DFT results

In experiments on unstrained BeO (P42/mnm), the volume is 6.97 Å³/atom (diffraction). We ran DFT (PBEsol) on beryllium oxide (BeO) [P4_2/mnm] (-3% [100] uniaxial strain) and found that its volume per atom is 7.0 Å3/atom.
We ran PET-MAD-S 1.6 (machine-learned potential) on LiAg2PCl6 [R3] and found that its volume per atom is 32.9 Å3/atom.
In experiments on Ti3CoS6 (phase not stated), the saturation moment per atom is 0.05 μB (saturation moment, per intercalated metal atom). When Ti3CoS6 [R3] (R3 order with 45% unlike pairs) is calculated with DFT (PBEsol), the total magnetic moment per atom is 0.15 μB/atom.
We ran HSE06 hybrid DFT on CaBi2TiO6 [R3] (at p = 8 GPa) and found that its calculated energy band gap is 4.06 eV.
When BaMgPF [P4/nmm] is calculated with rev-vdW-DF2, the volume per atom is 22.1 Å3/atom.
We ran HSE12s on Fe7Co [Fm-3m] and found that its volume per atom is 13.4 Å3/atom.
When Ga9SnBi2 [P4/mmm] is calculated with DFT (PBEsol), the volume per atom is 21.4 Å3/atom.
When PdGeS [Pca2_1] ((010) biaxial strain, ε = +1.5%) is calculated with HSE06 hybrid DFT, the longest Ge–neighbour distance in the first coordination sphere is 2.499 Å and the strain perpendicular to the (010) plane is -0.714 %.
When Ca3Al3Sn2NbO14 [P321] is calculated with DFT-LDA, the conduction-band effective mass is 0.51 m_0.
We ran r2SCAN meta-GGA on ScZr2Rh4Zn [R-3m] ((11-20) biaxial strain, ε = +3%) and found that its N(E) within ~0.2 eV of EF is 0.499 states/eV per atom, its strain energy is 15.21 meV atom⁻¹ and its mean in-plane stress σ∥ (positive = tensile) is 4.868 GPa.
Experiment gives unstrained WSi2 (I4/mmm) a volume of 13.48 Å³/atom (diffraction). We ran vdW-DF3-opt1 on hexagonal WSi2 [P6222] (+2% uniaxial strain along [0001]) and found that its volume per atom is 13.7 Å3/atom.
We ran SG4 on Pt8Zr [I4/mmm] and found that its calculated energy band gap is 0.00 eV.
When La2PtP2 [P6_3/mmc] is calculated with MS0 (remark: doubtful: it includes the strain energy of another functional's geometry), the formation enthalpy is -1.52 eV per atom.
We ran r2SCAN meta-GGA on Z-phase NbCrN and found that its N(E) within ~0.2 eV of EF is 0.373 states/eV per atom, its polycrystalline shear modulus in the Voigt-Reuss-Hill approximation is 177.0 GPa, its isotropic Young's modulus in the Voigt–Reuss–Hill (VRH) scheme is 443.4 GPa, its elastic stiffness constant C11 is 579.9 GPa, its elastic stiffness constant C12 is 247.6 GPa and its elastic stiffness constant C13 is 140.2 GPa.
When PtAuO2 [P2/m] is calculated with revTPSS, the N(E) within ~0.2 eV of EF is 0.387 states/eV per atom.
When Hf2TiSiC4 [P3m1] (30% unlike-species pairs, P3m1 ordering) is calculated with DSH, the calculated energy band gap is 1.17 eV.
When Rh4NiPt5 [P3m1] is calculated with r2SCAN+rVV10 (remark: doubtful: it includes the strain energy of another functional's geometry), the formation enthalpy is 0.04 eV per atom.
When C6H16O14 [P-1] (at p = 0.5 GPa) is calculated with GLLB-SC, the calculated minimum vertical band gap is 8.649 eV.
We ran DFT (PBEsol) on Fe3Ru2Pt4Ni3 [P2/m] (remark: not the ground state) and found that its Ru-site bond length averaged over the 12 nearest neighbours is 2.619 Å.
We ran AM05 on Ba2RuFeO6 [Fm-3m] and found that its N(E) within ~0.2 eV of EF is 0.672 states/eV per atom, its spin polarization ratio near the Fermi energy is 59.28 % and its largest local magnetic moment (spin contribution) is 3.617 μB.
When Dy3Zn3Si2Ge [P-62m] is calculated with r2SCAN meta-GGA, the total magnetic moment per atom is 1.61 μB/atom.
In experiments on CoGe2 (face-centered orthorhombic), the density is 7.5 g/cm³. When cobalt digermanide (CoGe2) [C2/m] is calculated with r2SCAN meta-GGA, the ρ_calc is 7.933 g/cc, the mean NN distance is 2.392 Å, the lattice parameter a is 8.313 Å, the unit-cell edge length b is 3.394 Å, the c-axis lattice parameter is 7.012 Å and the angle between the a and c axes of the conventional cell is 120.2 °.
We ran DFT (PBEsol) on AgAuCu3In [P3m1] and found that its formation enthalpy is -0.01 eV per atom.
When Pb3Si3N8 [P-6] is calculated with MS1, the calculated minimum vertical band gap is 0.368 eV.
When CsMoBr6 [R-3m] is calculated with DFT (PBEsol), the formation enthalpy is -0.98 eV per atom.
When WCu3Al2 [P6_3/mmc] is calculated with DFT (PBEsol), the N(E) within ~0.4 eV of EF is 0.464 states/eV per atom, the polycrystalline shear modulus in the Voigt-Reuss-Hill approximation is 60.19 GPa, the isotropic Young's modulus in the Voigt–Reuss–Hill (VRH) scheme is 161.2 GPa, the elastic stiffness constant C11 is 268.8 GPa, the elastic stiffness constant C12 is 137.2 GPa and the elastic stiffness constant C13 is 100.8 GPa.
When MnFe3PdPt5 [Pmm2] (on the lattice of MnFe3PdNi5) is calculated with r2SCAN meta-GGA (remark: doubtful: it relaxed to a cell whose proportions differ from the given one's by over 8%), the vL (polycrystal) is 6.082 km/s, the transverse sound velocity vt of the polycrystalline aggregate is 2.812 km/s and the ΘD (elastic) is 413.7 K.
We ran DFT (PBEsol) on Ca4SbBr5 [C2/m] and found that its conduction-band effective mass is 0.44 m_0.
We ran DFT (PBEsol) on Ti2NbSb [Ama2] and found that its volume per atom is 17.4 Å3/atom.
We ran HSE06 hybrid DFT on KNiGaF6 [P312] (up-up-down spin configuration) and found that its largest local magnetic moment (spin contribution) is 1.788 μB.
We ran r2SCAN meta-GGA on BeSnPAs [Cc] and found that its lattice parameter a is 7.793 Å, its unit-cell edge length b is 7.793 Å, its c-axis lattice parameter is 6.755 Å, its ρ_calc is 4.615 g/cc, its mean NN distance is 2.298 Å and its angle between the a and c axes of the conventional cell is 125.0 °.
We ran DFT (PBEsol) on TiCr5Ga2 [P-4m2] (-1.5% [100] uniaxial strain) and found that its volume per atom is 12.1 Å3/atom.